Computed values

HSE06 run on cubic TaAgCu₄ (F4̄3m, No. 216) finished: lowest optical phonon at the zone centre (negative if imaginary) = 89.05 cm⁻¹
PBEsol run on tetragonal Rb₄GaI₅ (I4, No. 79) finished: lowest optical phonon at the zone centre (negative if imaginary) = 29.00 cm⁻¹, mean electronic relative permittivity = 3.390, long-wavelength refractive index (mean over directions) = 1.841, birefringence (extraordinary less ordinary index) = -0.019
r2SCAN run on TiO2 (C2/m), on the lattice of ZrO2 finished: lowest optical phonon at the zone centre (negative if imaginary) = -301.3 cm⁻¹, mean electronic relative permittivity = 5.641, long-wavelength refractive index (mean over directions) = 2.375 [observed: unstrained TiO2 (phase not stated): refractive index = 2.7; unstrained TiO2 (rutile, P42/mnm): electronic permittivity = 7]
LDA run on ReB2-type OsB₂ finished: lowest optical phonon at the zone centre (negative if imaginary) = 132.1 cm⁻¹
HISS run on RhSn2 (Fm-3m), +2% biaxial strain in the (001) plane finished: lowest optical phonon at the zone centre (negative if imaginary) = 131.5 cm⁻¹
rVV10 run on orthorhombic ZnBiI (Cmcm, No. 63) finished: lowest optical phonon at the zone centre (negative if imaginary) = 15.15 cm⁻¹
r2SCAN run on tetragonal Sr₃Sc₂O₅S (P4/mmm, No. 123) finished: lowest optical phonon at the zone centre (negative if imaginary) = 38.61 cm⁻¹, mean electronic relative permittivity = 4.197, long-wavelength refractive index (mean over directions) = 2.049, birefringence (extraordinary less ordinary index) = -0.007
PBEsol run on CaRhN (P4/mmm) finished: lowest optical phonon at the zone centre (negative if imaginary) = 162.9 cm⁻¹
SevenNet-0 (machine-learned potential) run on rhombohedral Ga₄BAs₄Sb (R3m, No. 160) finished: lowest optical phonon at the zone centre (negative if imaginary) = 30.40 cm⁻¹
HSE06 run on tetragonal Ti₂VPd (P4₂/mmc, No. 131) finished: lowest optical phonon at the zone centre (negative if imaginary) = 143.1 cm⁻¹
PBEsol run on orthorhombic MnFeInGa (Pmmm, No. 47), -1% biaxial strain in the (010) plane finished: lowest optical phonon at the zone centre (negative if imaginary) = 113.3 cm⁻¹
PBEsol run on orthorhombic MoPd₅ (Cmmm, No. 65) finished: lowest optical phonon at the zone centre (negative if imaginary) = 124.5 cm⁻¹
HSE06+D3(BJ) run on monoclinic LiHgBr₃ (C2/m, No. 12), +1% biaxial strain in the (001) plane, other dimensions held finished: lowest optical phonon at the zone centre (negative if imaginary) = 15.87 cm⁻¹
r2SCAN run on trigonal Cd₂HgZn₃S₆ (P3m1, No. 156) finished: lowest optical phonon at the zone centre (negative if imaginary) = 22.79 cm⁻¹
r2SCAN run on orthorhombic K₂PdF₃Br (Amm2, No. 38) finished: lowest optical phonon at the zone centre (negative if imaginary) = 39.16 cm⁻¹
PET-OMat-S (machine-learned potential) run on In2Al2N3Sb (Pm) finished: lowest optical phonon at the zone centre (negative if imaginary) = 65.22 cm⁻¹
r2SCAN run on MgNaAgSnS4 (I-4), +1.6% uniaxial strain along [001] finished: lowest optical phonon at the zone centre (negative if imaginary) = 50.36 cm⁻¹, mean electronic relative permittivity = 4.759, long-wavelength refractive index (mean over directions) = 2.182
SevenNet-l3i5 (machine-learned potential) run on tetragonal ordered W₀.₅Mo₀.₅Pt₂ (P4/mmm, No. 123), +1.6% uniaxial strain along [001] finished: lowest optical phonon at the zone centre (negative if imaginary) = 39.61 cm⁻¹
PBEsol run on LaAuZn2Si (Imm2) finished: lowest optical phonon at the zone centre (negative if imaginary) = 63.91 cm⁻¹, electron-phonon coupling constant λ = 0.374, electrons' mean free path at 300 K = 8.437 nm
r2SCAN run on orthorhombic RbKAuAs (Amm2, No. 38) finished: lowest optical phonon at the zone centre (negative if imaginary) = 41.21 cm⁻¹
r2SCAN run on cubic TiIr₄Pt (F4̄3m, No. 216) finished: lowest optical phonon at the zone centre (negative if imaginary) = -109.7 cm⁻¹
SevenNet-l3i5 (machine-learned potential) run on tetragonal SrCdZnSi₂ (I4̄m2, No. 119) finished: lowest optical phonon at the zone centre (negative if imaginary) = 49.06 cm⁻¹
HSE06 run on monoclinic CaIn₂S₃O (Cm, No. 8) finished: lowest optical phonon at the zone centre (negative if imaginary) = 70.21 cm⁻¹
PBEsol run on AlAs (P42/mnm) finished: lowest optical phonon at the zone centre (negative if imaginary) = 25.68 cm⁻¹, mean lattice thermal conductivity at 300 K = 22.53 W/(m K), lattice thermal conductivity across the c axis at 300 K = 19.51 W/(m K), lattice thermal conductivity along the c axis at 300 K = 28.56 W/(m K), mean lattice thermal conductivity at 300 K with a single isotope of each element = 22.53 W/(m K) [observed: AlAs (F-43m): thermal conductivity = 98 W/(m K) (300 K), thermal conductivity = 0.91 W/(cm K), thermal conductivity = 0.8 W/(cm K) (300 K)]